Within PBEsol, cubic SrCo3V4O12 [No. 204] (remark: doubtful) is found to have a formation energy per atom of -2.02 eV per atom.
palmierite-type Ba3Nb2O8 (-0.5% (0001) biaxial strain) was studied in r²SCAN, where its calculated min. direct gap equals 5.411 eV.
CdGePAs [C2] was studied in PBEsol, where its E − E(Cc ordering) equals 3.327 meV/atom.
Within HISS, cubic Mn4Co8ZnIn3 [No. 221] is found to have a net magnetic moment μ of 1.84 μB/atom.
Al6AsS4 [Cmcm] was studied in HSE06 (remark: doubtful: it includes the strain energy of another functional's geometry), where its formation energy per atom equals -0.46 eV per atom.
Within HSE06, monoclinic ordered Cd0.6Zn0.4Te [No. 8] (-0.8% (100) biaxial strain) (remark: doubtful: the k-mesh, or the interpolation on it, may be too coarse) is found to have a calculated min. direct gap of 1.722 eV. Measurements on Cd0.6Zn0.4Te (alloy, F-43m) find a band gap of 1.84 eV (film, 4.5 K, exciton photoluminescence plus binding energy).
C15 ZrCo2 [No. 227] (+1.5% (001) biaxial strain) was studied in HSE12, where its DOS within ~0.2 eV of EF equals 0.592 states/eV per atom, its E(ε) − E(0) equals 3.871 meV/atom and its average in-plane stress (tensile positive) equals 3.028 GPa.
Within r²SCAN, tetragonal CoNi5In2 [No. 139] is found to have a net magnetic moment μ of 0.38 μB/atom.